Calculated properties

formula  symmetry  system  method  remark  result  expt.
In8Te2Se5S  -  2D slab, -1.5% uniaxial strain in its plane, at right angles to a shortest lattice vector  HSE06@PBE  -  calculated Eg^dir 2.337 eV  -
Ta3PdSi4  No. 6  -  vdW-DF-cx  -  DOS near EF (about ±0.2 eV) 0.478 states/eV per atom  -
TiIrBr6  No. 5  -  HSE06  -  calculated bandgap 2.34 eV  -
pyrite copper disulfide  -  -  r2SCAN  -  average volume per atom 16.1 Å3/atom  volume = 16.17 Å³/atom (diffraction)
Heusler MnFe2Al  -  -  PET-OMat-S (machine-learned potential)  not the ground state; without LO-TO splitting  ω_max(Γ) 369 1/cm  -
TiCoCu2  No. 99  +0.5% biaxial strain in the (001) plane  PBE  -  average volume per atom 12.7 Å3/atom  -
ZnO  F-43m  -1.5% biaxial strain in the (111) plane  Tersoff (force field)  -  average volume per atom 11.6 Å3/atom  unstrained ZnO (P63mc): volume = 11.90 Å³/atom (293 K, diffraction)
NdCo2GaAl2  No. 63  -  PBE  -  average volume per atom 16.6 Å3/atom  -
Zn6SeTe5  Cm  -  PBEsol  -  CBM effective mass 0.09 m_e  -
Ga4SeS3  No. 156  -  revPBE+D3(BJ)  -  formation energy from the elements -0.70 eV/atom  -
W2Se3S  -  sheet  HSE06  -  calculated Eg^dir 2.136 eV  -
TiSnSi2O8  No. 44  -  SevenNet-0 (machine-learned potential)  -  total energy with respect to the Immm-ordered phase 13.26 meV atom⁻¹  -